Computed values

SiO2 in P6322, +1.12% shear strain between [11-20] and [1-100] / non-SCC DFTB (tight binding) / E_strained − E_unstrained 0.225 meV/atom / shear component of the stress tensor 0.469 GPa
CdSnO₃ (cadmium metastannate) in Cmcm / HISS / theoretical direct gap Eg,dir 3.748 eV / hole eff. mass (directional harmonic avg.) 2.899 m_e; vs observed: CdSnO3 (Pnma): optical gap = 3.0 eV (at an unstated temperature)
La₂TeS in P6₃/mmc / BEEF-vdW / formation energy per atom -1.9 eV/atom
CuVO₃ in Cmcm / HSE06 (remark: doubtful) / theoretical direct gap Eg,dir 1.325 eV
MgLu₂SiO₆ in R-3 / r2SCAN / D_calc 8.210 g/cm^3 / average nearest-neighbor distance 1.889 Å / length of lattice vector a 5.282 Å / cell parameter along the c axis 12.52 Å / mean bond length between the Lu site and its 3 nearest neighbours 2.184 Å
Hf₄Al₂CN in P-3m1 / r2SCAN / cell volume per atom 16 Å^3/atom
Co₂NbSi₂ in I4/mmm, +1.6% isotropic strain within the (100) plane / PBEsol (remark: without LO-TO splitting) / highest Γ-point phonon frequency 537 cm-1
Fr₂AsOCl₄F in I4mm / r2SCAN / D_calc 4.355 g/cm^3 / average nearest-neighbor distance 2.413 Å / cell parameter along the c axis 10.79 Å / nearest-neighbor distance averaged over Cl atoms 2.348 Å